B20 manganese silicide (P2$_{1}$3, #198), uniaxial strain ∥ [110]: +3%, transverse dimensions constant by AM05 -> net magnetization 0.48 μB/atom; vs observed: unstrained MnSi (P213): saturation moment per atom = 0.2 μB (magnetization measurement)
CrKLaO$_{3}$ (C2, #5), +2.4% biaxial strain parallel to (001), zero out-of-plane strain by DFT (PBEsol) -> net magnetization 0.00 μB/atom
Mn$_{3}$Pt (P$\bar{4}$m2, #115), -1.5% (001) biaxial strain by r2SCAN meta-GGA -> net magnetization 0.00 μB/atom
Co$_{3}$FeZr$_{2}$ (R$\bar{3}$m, #166) by r2SCAN meta-GGA -> net magnetization 0.83 μB/atom
B$_{2}$CoMn (Pmn2$_{1}$, #31), uniaxial [100] strain of +1.6% by DFT-LDA -> net magnetization 0.46 μB/atom; vs observed: unstrained Co0.5Mn0.5B (alloy, Pnma): saturation moment per atom = 0.4245 μB (VSM)
half-Heusler IrMnSb, +1.5% (111) biaxial strain by DFT (PBE) -> net magnetization 1.09 μB/atom; vs observed: unstrained IrMnSb (C1_b half-Heusler, F-43m): saturation moment per atom = 1.27 μB
MnFe3PdNi3 (P4mm), +1% uniaxial strain along [110] by optB88-vdW -> net magnetization 1.77 μB/atom
barium monoferrite (BaFe2S4) (I4/m), +2.4% biaxial strain in the (001) plane, other dimensions held by r2SCAN+rVV10 -> net magnetization 0.00 μB/atom
Ba$_{3}$CrO$_{6}$Sr (C2/c, #15) by r2SCAN meta-GGA -> net magnetization 0.18 μB/atom
CaCu5-type Co$_{5}$La by DFT (PBE) -> net magnetization 1.15 μB/atom; vs observed: saturation moment per atom = 1.18 μB (CaCu5 type, 4.2 K)
AlCuMn$_{2}$ (Pmmm, #47), sheared by +2.25% between the [010] and [100] axes by r2SCAN meta-GGA -> net magnetization 1.61 μB/atom
AlFeLa$_{2}$O$_{6}$ (P4/mmm, #123) by HSE06 hybrid DFT (remark: doubtful) -> net magnetization 0.19 μB/atom